DFT results

Calculations on monoclinic BiSCl (P2<sub>1</sub>/m, no. 11) with r2SCAN+rVV10 yield an atomic volume of 26.2 Å^3/atom. In experiments on BiSCl (Pnma), the volume is 25.79 Å³/atom (diffraction).